Simulation summary

## tetragonal Hf1 Se8 Si1 Ti1 Zr1 (space group I-4, tetragonal)
DFT (PBEsol) results
calculated bandgap: 0.18 eV

## orthorhombic In2 La1 Pt1 (space group Cmcm, orthorhombic)
PET-MAD-S 1.6 (machine-learned potential) results
incompressibility: 79 GPa

## tetragonal ordered GeS0.4Se0.6 (space group I4/mmm, tetragonal)
PET-MAD-S 1.6 (machine-learned potential) results
frequency of the lowest Γ-point optical mode (negative values denote imaginary frequencies): -142.3 cm^-1

## rhombohedral IGZO (InGaZnO4) (space group R3m, rhombohedral)
DFT (LDA) results
me*: 0.19 m₀
experiment: InGaZnO4 (amorphous): electron mass = 0.34 m_e

## Na2BeGeAs2 (space group P3m1)
r2SCAN0 results
onset of the high-absorption region (α ≥ 10/μm): 3.001 eV
spectral reflectance at 589 nm: 25.33 %
refractive index at a wavelength of 589 nm: 3.026
k at 589 nm: 0.000
refractive index at a wavelength of 193 nm: 2.768
k at 193 nm: 2.126

## tetragonal Co1 Pt1 Ti6 (space group I4/mmm, tetragonal)
DFT (r2SCAN) results
remark: doubtful: it includes the strain energy of another functional's geometry
E_f: -0.32 eV atom⁻¹

## orthorhombic Li1 Ni2 (space group Imma, orthorhombic)
HSE12s results
remark: doubtful
volume per atom: 13.2 Å³/atom

## cubic Hf1 Li1 Pb1 Rh1 (space group F-43m, cubic)
rVV10 results
remark: without LO-TO splitting
top zone-centre optical mode: 344 cm^-1

## monoclinic ordered Zr0.5Ti0.5Se2 (space group P2/m, monoclinic), -3% uniaxial strain along [010]
DFT (LDA) results
volume per atom: 21.2 Å³/atom
experiment: unstrained Zr0.5Ti0.5Se2 (P2/m): volume = 23.13 Å³/atom (diffraction)

## Fe2Pt3Pd7 (space group C2/m), +5.4% shear strain between [010] and [100]
DFT (r2SCAN) results
D(E) averaged from about 0.4 eV below to about 0.4 eV above EF: 0.831 states/eV per atom
spin polarisation in the vicinity of the Fermi level: -28.92 %
largest on-site spin moment: 3.483 Bohr magnetons

## monoclinic Co2 Fe3 Ni6 Pt1 (space group Pm, monoclinic)
WC results
D(E) averaged from about 0.4 eV below to about 0.4 eV above EF: 1.097 states/eV per atom
spin polarisation in the vicinity of the Fermi level: -40.34 %
largest on-site spin moment: 2.671 Bohr magnetons

## trigonal manganese(II) perrhenate (MnRe2O8) (space group P-3m1, trigonal), +1.5% biaxial strain in the (0001) plane
OFR2 results
remark: not the ground state
magnetic moment: 0.45 μB per atom

## RuPd4IrSi3 (space group Amm2)
DFT (PBEsol) results
incompressibility: 214 GPa

## monoclinic Pb7 Se6 Te1 (space group C2/m, monoclinic)
DFT (PBEsol) results
remark: doubtful: the gap is so narrow that the bands may be inverted
hole effective mass (harmonic mean over directions): 0.097 m₀

## tetragonal Bi2 Pb1 Sr1 (space group P4/mmm, tetragonal)
DFT (LDA) results
volume per atom: 29.9 Å³/atom

## cubic Cs1 N2 Sb1 (space group Fd-3m, cubic)
hybrid DFT (HSE06) results
calculated minimum direct band gap: 1.387 eV

## monoclinic N6 Sr1 (space group P21/m, monoclinic), +0.5% uniaxial strain along [100]
DFT (PBEsol) results
median energy of optical excitations: 5.691 eV
energy difference ΔE with respect to the unstrained lattice: 0.023 meV per atom
uniaxial stress σ (positive in tension): 0.331 GPa

## rhombohedral carbonyl sulfide (COS) (space group R3m, rhombohedral), +1% biaxial strain in the (10-10) plane
DD-r2SCANH results
calculated minimum direct band gap: 8.863 eV

## rhombohedral Co2 I1 Li1 O6 (space group R3, rhombohedral)
hybrid DFT (HSE06) results
remark: doubtful: the k-points may have missed a band edge, or a crossing of bands
calculated bandgap: 2.12 eV

## naldrettite (Pd2Sb)
DFT (r2SCAN) results
E_f: -0.45 eV atom⁻¹

## tetragonal calcium molybdate (CaMoO4) (space group P4/nbm, tetragonal)
DFT (PBEsol) results
median energy of optical excitations: 7.039 eV

## ScTi2AlO6 (space group R3)
SevenNet-l3i5 (machine-learned potential) results
frequency of the lowest Γ-point optical mode (negative values denote imaginary frequencies): 174.4 cm^-1

## tetragonal ordered IrGe0.5Si0.5 (space group P4/nmm, tetragonal)
DFT (r2SCAN) results
theoretical density: 13.86 g/cm^3
average nearest-neighbor distance: 2.445 Å
length of lattice vector a: 3.326 Å
cell parameter along the c axis: 10.51 Å
average distance from the Ir site to its 10 nearest neighbors: 2.747 Å

## monoclinic Ge1 S4 Sc2 (space group C2/m, monoclinic)
PET-MAD-S 1.6 (machine-learned potential) results
incompressibility: 57 GPa